DFT results

crystal; symmetry; case; functional; remark; result; experiment
Pt4Zn; I4/m; -; MACE-MPA-0 (machine-learned potential); -; wavenumber of the lowest-lying optical phonon at the Brillouin zone centre (negative if imaginary) 78.85 cm-1; -
Sr3ZnN; Pm-3m; -; DFT (LDA); -; D(E) averaged from about 0.2 eV below to about 0.2 eV above E_F 0.709 states/eV per atom; -
CsRb2ReO4; I-4; (001)-plane biaxial strain: +2.4%; DFT-r2SCAN; -; volume per atom 22.3 Å³ per atom; -
K2LiScI2Br4; I4/m; -; DFT (LDA); doubtful: it includes the strain energy of another functional's geometry; excess enthalpy over a mechanical mixture of I4/m K2LiScBr6 and I4/m K2LiScI6 -3.396 meV atom⁻¹; -
LaAu2Si2; I4/mmm; -; vdW-DF-cx; -; volume per atom 19.2 Å³ per atom; volume = 19.15 Å³/atom (diffraction)
Lu2Zr2Ag; I4/mmm; in the unit cell of Sc2Zr2Ag; DFT-r2SCAN; without LO-TO splitting; top zone-centre optical mode 180 cm-1; -
Cu3TaS2Te2; Cmm2; -1.5% uniaxial deformation along [010]; DFT-r2SCAN; -; "lattice parameter a 7.999 Å; cell parameter along the b axis 8.174 Å; c-axis length 5.705 Å; calculated density 6.152 g cm⁻³; average nearest-neighbor distance 2.395 Å; shortest S nearest-neighbour distance 2.305 Å"; -
RhNiP; F-43m; -; RPA@r2SCAN; -; formation energy -0.54 eV atom⁻¹; -